[r²SCAN] iron disilicide (No. 64): a-axis hole effective mass = 0.35 mₑ, m*_h,b = 0.41 mₑ, m_h* along c = 0.44 mₑ [experimental value: hole mass 0.9 m_e (multi-band fit to Udono's measured conductivity)]
[r²SCAN] Sr3LuRhO6 (R-3c): hole eff. mass (ab plane) = 4.2 mₑ, m_h* along c = 1.2 mₑ
[r2SCAN+rVV10] NaBiCd2Cl8 (No. 10): m_h at 3° to the (100) plane normal = 1.6 mₑ, hole effective mass at 3° from the c axis = 2.4 mₑ, m*_h,b = 2.7 mₑ
[r²SCAN] CsBC2F8 (No. 11): m_h* (2° from a) = 4.5 mₑ, m*_h,b = 25 mₑ
[r²SCAN] Ba4ZrTi3O12 (R-3m): hole eff. mass (ab plane) = 2.6 mₑ, m_h* along c = 9.5 mₑ
[r²SCAN] Cs2GaH3P4O14 (No. 14): m*_h,b = 6.7 mₑ, effective hole mass 23° away from the [101] direction = 13 mₑ, m_h* (30° from a) = 25 mₑ
[r2SCAN+rVV10] TlPuH2Br8 (No. 2): hole effective mass at 3° from the normal to the ab plane = 0.58 mₑ, m_h* (17° from a) = 2.6 mₑ, effective hole mass 13° away from the [110] direction = 7.9 mₑ
[r²SCAN] TlAcNb2O7 (No. 123): hole eff. mass (ab plane) = 1.4 mₑ
[r²SCAN] Na2AmIO6 (No. 148): hole eff. mass (ab plane) = 3.9 mₑ, m_h* along c = 6.6 mₑ
[r2SCAN+rVV10] cesium magnesium chloride (No. 194): hole eff. mass (ab plane) = 2.2 mₑ, m_h* along c = 2.6 mₑ
[r2SCAN+rVV10] C14H22O4 (No. 4): a-axis hole effective mass = 8.7 mₑ, m*_h,b = 16 mₑ
[r²SCAN] AlH2P3O10 (P21/c): m*_h,b = 12 mₑ, m_h at 14° to the (100) plane normal = 32 mₑ
[r²SCAN] NaLaNiH6 (No. 156): hole eff. mass (ab plane) = 1.9 mₑ, m_h* along c = 2.8 mₑ
[r2SCAN+rVV10] C17H13NOS2 (No. 2): hole effective mass m_h* at 20° from the b* axis = 1.7 mₑ, hole effective mass at 8° from the c axis = 4.8 mₑ, m_h* (27° from a) = 19 mₑ
[r2SCAN+rVV10] C16H18FN (No. 5): m*_h,b = 1.0 mₑ, a-axis hole effective mass = 42 mₑ
[r²SCAN] Cd2GeSiP4 (No. 82): hole eff. mass (ab plane) = 0.56 mₑ, m_h* along c = 0.31 mₑ